Compound, Symmetry, System, Method, Remark, Result, measured
ZnHgSTe, Pmm2, -, PET-OMAD-S (machine-learned potential), -, lowest q = 0 optical phonon frequency ν_opt (minus sign if imaginary) 16.64 1/cm, -
ordered GaAs₀.₈Sb₀.₂, R3m, -, GFN1-xTB (tight binding), -, polycrystalline shear modulus in the Voigt-Reuss-Hill approximation 25.09 GPa; aggregate Young's modulus Y (VRH) 65.45 GPa; elastic stiffness constant C11 91.34 GPa; elastic stiffness constant C12 41.40 GPa; elastic stiffness constant C13 32.25 GPa; elastic stiffness constant C33 107.1 GPa, -
ZrNb₂Mo₃, P4/mmm, -, DFT-PBEsol, -, "ρ_0λ within the basal plane 5.646 10⁻¹⁶ Ω m²; ρλ along the c-axis 7.653 10⁻¹⁶ Ω m²; VRH Poisson's ratio 0.375; speed of sound (longitudinal, polycrystalline) 5.430 km/s; shear sound speed (polycrystalline) 2.426 km/s; elastic-constant Debye temperature T_D 318.1 K", -
SrZn2GaSi, I4mm, -, MACE-MPA-0 (machine-learned potential), -, polycrystalline shear modulus in the Voigt-Reuss-Hill approximation 35.68 GPa; aggregate Young's modulus Y (VRH) 87.74 GPa; elastic stiffness constant C11 103.5 GPa; elastic stiffness constant C12 14.90 GPa; elastic stiffness constant C13 38.88 GPa; elastic stiffness constant C33 95.96 GPa, -
Co₂RhNi₃Sc₆, Immm, -, HSEsol, -, mean density of states in a window of roughly ±0.4 eV centred on E_F 0.495 states/eV per atom, -
ZnSiPAs, Cc, -, DFT-r2SCAN, -, lattice parameter a 7.765 Å; b-axis length 7.766 Å; unit cell dimension c 6.578 Å; calculated density 4.111 g/cm3; ⟨d_NN⟩ 2.310 Å; lattice parameter β (conventional cell) 125.7 °, -
MgCd₃SeTe₃, Amm2, -, BEEF-vdW, -, m_h* (harmonic average over directions) 0.232 mₑ, -
LiCuAl₂O₄, R-3m, "m/n superlattice, m = 2, n = 2", AM05, doubtful: it includes the strain energy of another functional's geometry, ΔH_f -2.3 eV per atom, -
AgSi, Immm, -, MS-PBEl, -, computed E_gap 0.0 eV, -
TiPtCu₂, P4/mmm, -, DFT-HSE06, "doubtful: a missing or small moment may come from starting with too little spin, or none", elastic stiffness constant C44 46.95 GPa, -
Mn₃Mo, Immm, -, PBEsol+DMFT, -, largest paramagnetic-state d-shell local moment at long times 1.443 μ_B; largest equal-time local magnetic moment of any d shell 2.407 μ_B; quasiparticle mass enhancement 2.690, -
Rb₂HgSnTe₄, I-42m, -, DFT (LDA), -, computed min. direct gap 0.648 eV, -
Zr2Cu4ZnAl, P-3m1, on the lattice of Zr2Ni4ZnAl, DFT-PBEsol, -, phonon-limited basal-plane resistivity at 300 K 25.37 uOhm cm; e-ph resistivity at 300 K (I ∥ c) 67.17 uOhm cm; dimensionless electron–phonon coupling λ_el-ph 0.326; electronic mean free path ℓ at 300 K 5.432 nm, -
MgNb₂O₆, Amm2, -, DFT-HSE06, -, computed min. direct gap 5.187 eV, "MgNb2O6 (Pbcn): optical gap 4.2 eV (single crystal, 15 K, optical absorption edge)"
ordered Ge₀.₅Si₁.₅C₃, Cm, under 5 GPa, HSEsol, -, volume 9 A^3/atom, -
BaPt2Zn3, P6/mmm, -, DFT-PBEsol, -, lowest q = 0 optical phonon frequency ν_opt (minus sign if imaginary) 64.48 1/cm; phonon-limited basal-plane resistivity at 300 K 27.97 uOhm cm; e-ph resistivity at 300 K (I ∥ c) 10.41 uOhm cm; dimensionless electron–phonon coupling λ_el-ph 0.454; electronic mean free path ℓ at 300 K 8.124 nm, -